We ran PET-OMAD-S (machine-learned potential) on MgZrN2 in R-3m and found that its volume per atom is 11 Å³ per atom.
We ran PET-MAD-S 1.6 (machine-learned potential) on Ba3V2O8 in R-3m and found that its volume per atom is 16 Å³ per atom. Experimentally, it has a volume of 15.79 Å³/atom (diffraction).
We ran r2SCAN on delta-Ni₂Al₃ in P-3m1 and found that its volume per atom is 14 Å³ per atom.
We ran PET-OMAD-S (machine-learned potential) on Ti₂NbAl₅ in I4/mmm and found that its volume per atom is 16 Å³ per atom.
When wurtzite MgTe in P63mc (at 3 GPa) is calculated with LDA, the volume per atom is 31 Å³ per atom. Experiment gives MgTe (P63mc) at ambient pressure a volume of 33.00 Å³/atom (diffraction).
When Ca2ZnAsSb in Cmc21 is calculated with PBEsol, the volume per atom is 25 Å³ per atom.
We ran PBEsol on cubic BAs and found that its volume per atom is 14 Å³ per atom. Experimentally, it has a volume of 13.63 Å³/atom (diffraction).
When TiVAs in P4/nmm is calculated with r2SCAN, the volume per atom is 16 Å³ per atom.
When La6InPb3 in Pmm2 is calculated with r2SCAN (remark: doubtful: it relaxed to a cell whose proportions differ from the given one's by over 8%), the volume per atom is 34 Å³ per atom.
When NbRhPtZn in I-4m2 is calculated with PBEsol, the volume per atom is 15 Å³ per atom.
We ran WC on B₃As₂Sb in I-4m2 (-2% (001) biaxial strain) and found that its volume per atom is 15 Å³ per atom.
When KCuCl₂ in I-42d (+1.5% (001) biaxial strain) is calculated with r²SCAN+D4, the volume per atom is 24 Å³ per atom.
We ran r2SCAN on Rb2PdF5 in P4/mmm (-1.2% biaxial strain in the (100) plane) and found that its volume per atom is 19 Å³ per atom.
We ran SevenNet-l3i5 (machine-learned potential) on Hg₄SSe₂Te in Cmmm and found that its volume per atom is 25 Å³ per atom.
When GaSb is calculated with rev-vdW-DF2, the volume per atom is 29 Å³ per atom.
We ran SCAN on Co3Al in Fm-3m and found that its volume per atom is 11 Å³ per atom.
We ran r2SCAN on Pd₂Si₃ in P6₃/mmc (+1.2% uniaxial deformation along [0001]) and found that its volume per atom is 16 Å³ per atom.
We ran optB88-vdW on WTiCN in R3m (under an applied pressure of 7.5 GPa) and found that its volume per atom is 10 Å³ per atom.
We ran PBEsol on HfGeTe in P4/nmm and found that its volume per atom is 21 Å³ per atom. Experiment gives it a volume of 21.22 Å³/atom (diffraction).
We ran PET-OMat-S (machine-learned potential) on YScIn₂N₄ in R3m and found that its volume per atom is 13 Å³ per atom.
We ran rVV10 on SeICl in P1 and found that its volume per atom is 35 Å³ per atom.
We ran PET-OMat-S (machine-learned potential) on rhombohedral LaFeO₃ and found that its volume per atom is 13 Å³ per atom. Experimentally, LaFeO3 (Pnma) has a volume of 12.14 Å³/atom (275 K, diffraction).
When InAl4Sb5 in I-4m2 (-2.4% biaxial strain in the (001) plane) is calculated with PBEsol, the volume per atom is 29 Å³ per atom.
When MoSnS₃Se in C2/m is calculated with HSE06, the volume per atom is 23 Å³ per atom.
When MnPdNi2 in C2/m is calculated with SevenNet-0 (machine-learned potential), the volume per atom is 13 Å³ per atom.
When HfTiSi2C4 in P3m1 is calculated with vdW-DF-cx, the volume per atom is 12 Å³ per atom.
We ran HSE06 on In₇As₂Sb₅ in R3m and found that its volume per atom is 33 Å³ per atom.
We ran PET-OMat-S (machine-learned potential) on Pb₄SnS₃Te₂ in Imm2 and found that its volume per atom is 30 Å³ per atom.
We ran r2SCAN on LiAuP₂ in C2/m and found that its volume per atom is 19 Å³ per atom.
When Ca₆SnSe₂S₆ in Fm-3m is calculated with mBEEF, the volume per atom is 26 Å³ per atom.
When Ga₅N₃As₂ in R3m (+1% (10-10) biaxial strain) is calculated with HSE06, the volume per atom is 16 Å³ per atom.
When AlIn3Si2S2 in C2 is calculated with PBEsol, the volume per atom is 25 Å³ per atom.